Computed values

In the lab, PdCu (Pm-3m) at ambient pressure shows a volume of 13.34 Å³/atom (diffraction). According to revPBE, B2 PdCu (Pm-3m) (at 12 GPa) has a volume per atom of 13 Å^3/atom.
Experiment gives TaRu (Pm-3m) a volume of 16.19 Å³/atom (diffraction). According to r2SCAN, B2 TaRu (Pm-3m) has a volume per atom of 16 Å^3/atom.
According to PBE, HfVN2 (P-6m2) has a volume per atom of 10 Å^3/atom.
According to optB88-vdW, ordered As2Se0.5S0.5 (P-3m1) has a volume per atom of 23 Å^3/atom.
According to PBE, Zn2SnGeN4 (Pc) (ε = +1.5% along [001], all other strain components zero) (remark: doubtful: the differences between the cells may be largely numerical noise or rounding) has a me* of 0.09 m_e.
In experiments on Si3N4 (beta, P63/m) at ambient pressure, the highest zone-centre phonon is 1045 cm⁻¹ (ceramic, 300 K, micro-Raman). According to r2SCAN, willemite-II silicon nitride (I-43d) (at 16 GPa) (remark: without LO-TO splitting) has a highest optical phonon frequency at Γ of 1008 cm^-1.
According to PET-OMAD-S (machine-learned potential), Sn3N4 (tin nitride) (P31c) has a volume per atom of 17 Å^3/atom.
At the PBE level, InAlAsSb (P3m1) shows a volume per atom of 30 Å^3/atom.
According to PBEsol, Co3Au3InSn (Pmm2) has a volume per atom of 17 Å^3/atom.
At the r²SCAN+rVV10 level, PbSnS2 (P3m1) shows a volume per atom of 31 Å^3/atom.
According to RPBE, zinc-blende ZnO ((111) plane strained biaxially by -2%) has an energy relative to the unstrained structure of 7.436 meV per atom and a direction-averaged in-plane stress σip (positive for tension) of -4.506 GPa.
At the PBEsol level, ordered Hf0.5Zr0.5O2 (P21/c) shows a calculated band gap of 3.7 eV.